Computed values

| compound | space group | case | theory | V/N [Å³/atom] | observed |
|---|---|---|---|---|---|
| Ca<sub>2</sub>SF<sub>2</sub> | I4/mmm, no. 139 | - | DFT-PBEsol | 16.1 | - |
| CdHe2SnF6 | Fm-3m | - | DFT (LDA) | 13.8 | - |
| Mg<sub>6</sub>Tl<sub>2</sub>N | Fm-3m, no. 225 | - | HSEsol+SOC | 18.8 | - |
| TiRu<sub>7</sub> | Fmm2, no. 42 | - | DFT-PBEsol | 13.5 | - |
| Rb2MoCl4Br2 | I4/mmm | - | PET-OMat-S (machine-learned potential) | 31.9 | - |
| Ca<sub>3</sub>AlN<sub>3</sub> | P4/mmm, no. 123 | +2% uniaxial strain along [001] | WC | 16.0 | - |
| PbTi<sub>2</sub>SnO<sub>6</sub> | Amm2, no. 38 | - | SevenNet-0 (machine-learned potential) | 14.2 | - |
| AuAlO<sub>2</sub> | Pna2<sub>1</sub>, no. 33 | - | optPBE-vdW | 14.2 | - |
| YB<sub>2</sub> | Cmcm, no. 63 | - | hybrid DFT (HSE06) | 13.9 | YB2 (P6/mmm): volume = 11.98 Å³/atom (diffraction) |
| ScS | P-6m2 | - | DFT (r2SCAN) | 18.2 | ScS (Fm-3m): volume = 17.23 Å³/atom (diffraction) |
| Pt<sub>2</sub>Te<sub>2</sub>ClF<sub>3</sub> | P1, no. 1 | - | DFT (LDA) | 18.7 | - |
| YNiLiSi2 | I-4m2 | - | LAK | 15.9 | - |